formula, symmetry, functional, volume [Å³ per atom], expt.
Sc3AgO, I4/mcm, r2SCAN, 17, -
CaAl2SnAs4, I-42m, r²SCAN+rVV10, 27, -
Ag3GeTe4, Pm-3m, r²SCAN+rVV10, 25, -
CuZn2GaTe4, I-42m, HSEsol, 27, -
Hf2NbTe2, I4/mmm, optB86b-vdW, 24, -
GdS2, P21/c, r²SCAN+rVV10, 20, -
PrP5, P21/m, r2SCAN, 22, -
TaNiB2, Pnma, r2SCAN, 9, volume = 9.58 Å³/atom (diffraction)
CaHf3N4, P63/mmc, r2SCAN, 12, -
AgCuTiTe3, C2/m, r²SCAN+rVV10, 25, -
Ba2Sr2CaTi5O15, Amm2, HSE06, 12, -
CoZn4, P213, r2SCAN, 13, -
PbSn3Se4, Pm, r²SCAN+rVV10, 28, -
La3CoZn, Pmc21, r2SCAN, 27, -
NiAuBi2, P-3m1, r²SCAN+rVV10, 22, -
BeGeN2, Pna21, HSE06, 9, -